First-principles data

| Crystal | Symmetry | Case | Method | Remark | Result | measured |
|---|---|---|---|---|---|---|
| Au5Ag4In6 | Cm | Ge_In (site 1 of 6), 1 in 18 | PBEsol | - | density of states within about 0.4 eV of the Fermi level 0.351 states/eV per atom | - |
| KNaAuAsO4 | I-4 | - | SCAN | - | mean electron mass 0.45 m_e | - |
| AlIn2GaSe2S2 | Cm | - | LDA | doubtful: it relaxed to a cell whose proportions differ from the given one's by over 8% | mean electron mass 0.25 m_e | - |
| Hf3Mn2Fe | P4/mmm | - | PBEsol | without LO-TO splitting | top optical phonon 229 cm-1 | - |
| Ge5Si4C | R3m | (11-20) surface, 5.7 Å film | PBEsol | doubtful | work function 4.53 eV | - |
| TaRhP | P31m | C_i×, 27-atom cell, from the pure elements | LDA | doubtful: it includes the strain energy of another functional's geometry | defect formation energy 1.53 eV | - |
| Sc2FePt | Fm-3m | O_i×, 32-atom cell, from the pure elements | r2SCAN | doubtful: the cells may be in different spin or electronic states, so their differences needn't come from the stated change | defect formation energy -4.92 eV | - |
| InGeGaTe3 | P3m1 | neutral Te interstitial, 24-atom cell | MS0 | - | density of states within about 0.4 eV of the Fermi level 0.353 states/eV per atom | - |
| MoPd9Ag2 | P4/mmm | Cu_Pd (site 1 of 4), 1 in 18 | HSE06 | - | density of states within about 0.4 eV of the Fermi level 0.566 states/eV per atom | - |
| PdAgO2 | C2/m | - | r2SCAN | - | shortest distance between two atoms 2.013 Å | - |
| Pb4SnS5 | I4/m | (100)-oriented surface, 9.3 Å film | LDA | doubtful: it includes the strain energy of another functional's geometry | surface energy 0.43 J/m2 | - |
| BaMnP2S8 | P-3 | - | r2SCAN | - | largest spin moment on one atom 3.170 μB | - |
| NbSiSe | P4/nmm | two-dimensional structure, 3 layers | r2SCAN+D3(BJ) | - | work function 4.61 eV | - |
| Sc2HfRh9 | P4/mmm | - | r2SCAN+SOC | - | density of states within about 0.4 eV of the Fermi level 0.861 states/eV per atom | - |
| ordered InSb0.75P0.25 | P-43m | - | PBEsol | - | bulk modulus 47 GPa | - |
| PbO2 (plumbic oxide) | C2/m | (100)-oriented surface, 7.8 Å film | r2SCAN+rVV10 | - | computed smallest direct gap 1.068 eV | - |
| Si3C2Ge | Cm | (010) surface, 9.3 Å film | r2SCAN | - | surface energy 1.33 J/m2 | - |
| TiNb2Ge2 | P4/mbm | v_Nb×, 30-atom cell | r2SCAN | - | mean outward shift of the defect site's first shell of neighbours -0.128 Å; largest shift of a host atom 0.217 Å | - |
| ordered HgSe0.25Te0.75 | Pmn21 | H_i×, 32-atom cell | LDA | - | computed gap between filled and empty levels 0.000 eV | - |
| Ti6Sn2O | Fm-3m | (111)-oriented surface, 4.8 Å film | r2SCAN+D3(BJ) | - | surface energy 2.03 J/m2 | - |
| 2H-tungsten(IV) telluride | - | - | r2SCAN+rVV10 | - | lattice constant a 3.545 Å; lattice constant c 14.24 Å | - |
| CuBS2 | I-42d | In_Cu, 1 in 10 | revPBE0 | - | computed widest gap near the Fermi level 1.532 eV; computed gap between filled and empty levels 1.514 eV | CuBS2 (I-42d): optical gap 3.61 eV (at an unstated temperature, by diffuse reflectance, on a powder) |
| KBr3 (potassium tribromide) | R-3m | - | HSE06 | - | volume 48.2 Å³/atom | - |
| BaScAuTe3 | Cmcm | (110)-oriented surface, 12.5 Å film | HSEsol | doubtful: the cells may differ in a second way, such as a distortion that only some of them made, so their differences needn't come from the stated change | ionization energy 5.21 eV | - |